Calculated properties

orthorhombic Ga2InAuLa [#44]; HISS; D(E) averaged from about 0.4 eV below to about 0.4 eV above EF: 0.216 states/eV per atom
CsGdSe2 [R-3m]; HSE06 hybrid DFT; maximum site-projected spin moment: 7.035 Bohr magnetons
tetragonal Au2SrBaP2 [#119], 1 + 1 superlattice; optPBE-vdW (remark: doubtful: it includes the strain energy of another functional's geometry); ΔHf: -0.88 eV per atom
monoclinic Pt2Ir2PdV [#12], 1 + 1 superlattice; r2SCAN meta-GGA; ΔHf: -0.16 eV per atom
B2 HfRu [Pm-3m]; DFT (PBEsol); D(E) averaged from about 0.4 eV below to about 0.4 eV above EF: 0.275 states/eV per atom
trigonal SnAlTi6 [#164], 2 + 2 superlattice; SevenNet-0 (machine-learned potential); bulk modulus: 110 GPa
hexagonal CrVTi10 [#189], 1 + 1 superlattice; r2SCAN meta-GGA; V/N: 16.9 Å³ per atom
A15 Nb3Si; DFT-LDA; calculated energy band gap: 0.00 eV [experiment: band gap 0 eV (a metal, no gap)]